How well do first-principles methods describe ThSi2-type PuSi2?

### Density
| source | value | notes |
|---|---|---|
| measured | 9.08 g/cm³ | ThSi2 type, from X-ray cell |
| measured | 9.12 g/cm³ | pycnometric |
| measured | 9.1 g/cm³ | - |
| r²SCAN | 8.79 g/cm³ | calculated |

### Volume
| source | value | notes |
|---|---|---|
| measured | 17.99 Å³/atom | diffraction |
| r²SCAN | 18.9 Å³/atom | calculated |